Computed values

Crystal; Symmetry; Theory; Result; experiment
orthorhombic Rb2Ag2ZrS4; C222, #21; hybrid DFT (HSE06); calculated band gap 2.96 eV; -
NaTl3Se4; P4/nbm; DFT (r2SCAN); "crystal density 7.07 g/cm^3; energy relative to competing phases 19 meV/atom; cohesive energy (E_coh) 2.70 eV atom⁻¹"; -
tetragonal LaPd2Sb2; P4/nmm, #129; DFT (r2SCAN); bulk modulus K 101 GPa; -
monoclinic CH3SBr; P2_1, #4; r²SCAN+D4; magnetization M 0.00 Bohr magnetons per atom; -
trigonal Sr4Zn2Sn3N8; P-3m1, #164; DFT (r2SCAN); magnetization M 0.00 Bohr magnetons per atom; -
tetragonal He2CoFeF6; P4/mmm, #123; r²SCAN+U; calculated lowest direct bandgap 2.34 eV; -
triclinic MnFeCl6; P1, #1; r²SCAN+U+rVV10; mean atomic volume 23.2 Å³ per atom; -
cubic Zr6VPb; Pm-3, #200; DFT (PBE); E_f 0.01 eV atom⁻¹; -
orthorhombic Pb2FeReO6; Imma, #74; r²SCAN+U; mean atomic volume 13.9 Å³ per atom; -
orthorhombic TlAgCdSe2; Pmc2_1, #26; hybrid DFT (HSE06); calculated lowest direct bandgap 1.48 eV; -
β-ZrNI; -; rev-vdW-DF2; calculated band gap 0.67 eV; -
tolovkite (IrSbS); P2_13, #198; r²SCAN+rVV10; mean atomic volume 18.5 Å³ per atom; IrSbS (Pca21): volume = 18.23 Å³/atom (diffraction)